Calculated properties

In2AuCl3 (space group P-3m1)
functional: PBEsol
lattice constant a: 4.220 Å
lattice constant c: 10.18 Å
density: 5.638 g/cm³
mean distance to the nearest neighbour: 2.920 Å
shortest distance from In to its first shell of neighbours: 3.076 Å
longest distance from In to its first shell of neighbours: 3.109 Å

InS (space group R3m)
functional: LDA
remark: without LO-TO splitting
highest zone-center phonon frequency: 301 cm⁻¹
experimental value: InS (Pnnm): highest zone-centre phonon 317.6 cm⁻¹ (single crystal, 300 K, Raman scattering)

CuAl2 (space group I4/mmm)
functional: PBEsol
volume: 14 Å³ per atom
experimental value: CuAl2 (I4/mcm): volume 14.96 Å³/atom (diffraction)

TaCr5N6 (space group P-6m2)
functional: SCAN
density of states within about 0.4 eV of the Fermi level: 0.670 states/eV per atom

MgZn2O3 (space group P3m1), -2% uniaxial strain along [1-100]
functional: PBEsol
calculated smallest direct gap: 1.163 eV
experimental value: MgZn2O3 (alloy, P63mc): band gap 3.99 eV (film, optical transmission)

PbGe4Se3Te2 (space group R3m)
functional: PBEsol
calculated smallest direct gap: 0.331 eV

MgSc2C2 (space group P-6m2), +1% biaxial strain in the (0001) plane, other dimensions held
functional: PBE
energy relative to the unstrained cell: 2.125 meV/atom
mean in-plane stress, positive in tension: 2.318 GPa

Ge2BiGaSe5 (space group P3m1)
functional: LDA
remark: without LO-TO splitting
highest zone-center phonon frequency: 212 cm⁻¹